Calculated properties

orthorhombic aluminium tetraoxycarbide (Al$_{4}$CO$_{4}$) (Cmc2$_{1}$), +2.25% uniaxial strain along [001], other dimensions held | EV93 | computed smallest direct gap 4.467 eV
orthorhombic Cs$_{2}$P$_{2}$SO$_{5}$ (Imm2), +2% biaxial strain in the (001) plane | HSE06 | computed smallest direct gap 5.547 eV
Mg2AsN3 (Cmc21), on the lattice of Mg2SbN3 | r²SCAN | computed smallest direct gap 2.664 eV
orthorhombic calcium dihydride | LDA | computed smallest direct gap 3.491 eV
trigonal ScAgSe$_{2}$ (P-3m1) | r²SCAN | computed smallest direct gap 1.506 eV
monoclinic Sn$_{2}$PtS$_{4}$Se$_{2}$ (C2/m) | AK13 | computed smallest direct gap 1.655 eV
trigonal Ge$_{2}$Y$_{2}$S$_{5}$ (P-3m1), on the lattice of Ge2Bi2S5 | DD-r2SCANH | computed smallest direct gap 1.581 eV
tetragonal ordered Rb$_{0.5}$K$_{1.5}$S (P-4m2), on the lattice of CsK3S2 | DD-RSH-CAM | computed smallest direct gap 4.311 eV
solid hydrogen peroxide (HO), at 8 GPa | GLLB-SC | computed smallest direct gap 8.028 eV
monoclinic indium digermanate, +1.2% shear strain between [100] and [010] | DD-RSH-CAM | computed smallest direct gap 5.652 eV [measured: unstrained In2Ge2O7 (C2/m): band gap = 4.43 eV]
Mg2Zn3S3Se2 (R3m) | HSE06 | computed smallest direct gap 2.916 eV
tetragonal lithium orthophosphate (Li$_{3}$PO$_{4}$) (I-42m) | optB86b-vdW | computed smallest direct gap 6.619 eV [measured: Li3PO4 (Pnma): optical gap = 8.16 eV (single crystal, 293 K, optical absorption edge at K = 100 cm-1)]